DFT results

* rhombohedral Nb4N3 [R-3m, #166]: r²SCAN volume 12.0 Å³ per atom
* Rb2BaZn2S4 [P-1], P-1 order with 25% unlike pairs: r²SCAN volume 29.5 Å³ per atom
* HfNb2P [Cmcm], at 20 GPa: r²SCAN volume 15.8 Å³ per atom
* SrPd2Si2 [P4/nmm]: PET-MAD-S 1.6 (machine-learned potential) volume 18.6 Å³ per atom
* rhombohedral TaCs3SeTe3 [R3m, #160]: PET-OMat-S (machine-learned potential) volume 49.3 Å³ per atom
* antiperovskite InSc3N, biaxially strained by +1.2% in the (111) plane: GGA-PBEsol volume 17.6 Å³ per atom [experiment: unstrained InSc3N (Pm-3m): volume 17.60 Å³/atom (diffraction)]
* Pu2Pt2Ge [P4/mbm]: GGA-PBEsol (remark: not the ground state) volume 20.4 Å³ per atom
* monoclinic monogermane [C2/c, #15], P = 2 GPa: LDA volume 9.3 Å³ per atom
* rhombohedral Ti3Y4O12 [R-3, #148]: HSE volume 11.2 Å³ per atom
* tetragonal ordered Si0.5Sn0.5 [P4122, #91]: GFN1-xTB (tight binding) volume 26.8 Å³ per atom
* ilmenite nickel titanium trioxide, under uniaxial strain of -2% in the [0001] direction: GGA-PBEsol volume 9.7 Å³ per atom [experiment: unstrained NiTiO3 (R-3): volume 10.08 Å³/atom (diffraction)]
* FePdAs [P4/nmm]: r²SCAN volume 14.9 Å³ per atom
* tetragonal SnLa3C2 [I4/mmm, #139]: MACE-MPA-0 (machine-learned potential) volume 23.5 Å³ per atom
* orthorhombic Mg5MnZrHf5 [Imm2, #44]: r²SCAN volume 20.4 Å³ per atom
* Sc6WO12 [R-3], at 3 GPa: GGA-PBEsol volume 11.1 Å³ per atom [experiment: Sc6WO12 (R-3) at ambient pressure: volume 11.64 Å³/atom (diffraction)]
* AgCd2GaSe4 [Cm], -1% biaxial strain in the (010) plane: BLYP volume 29.7 Å³ per atom
* tetragonal NiPd2CoFe4 [I4/mmm, #139], biaxially strained by +2.4% in the (001) plane: SevenNet-l3i5 (machine-learned potential) volume 12.8 Å³ per atom
* orthorhombic AgCoTa [Cmcm, #63], under uniaxial strain of +0.8% in the [010] direction: r²SCAN volume 15.4 Å³ per atom
* alpha-Ta2C [P-3m1], -1.5% biaxial strain in the (11-20) plane: GGA-PBEsol volume 13.4 Å³ per atom [experiment: unstrained Ta2C (P-3m1): volume 13.77 Å³/atom (293 K, diffraction)]
* tetragonal GaHgAg6 [P4/mmm, #123]: LDA volume 16.5 Å³ per atom
* monoclinic MnCdS2 [Cm, #8]: GGA-PBEsol volume 22.3 Å³ per atom
* HfSn3O8 [P2], at 3 GPa: r²SCAN volume 11.8 Å³ per atom
* D022 niobium trialuminide, biaxially strained by -2% in the (110) plane: GGA-PBEsol volume 15.1 Å³ per atom
* monoclinic Au5Pt [C2/m, #12]: r²SCAN volume 17.1 Å³ per atom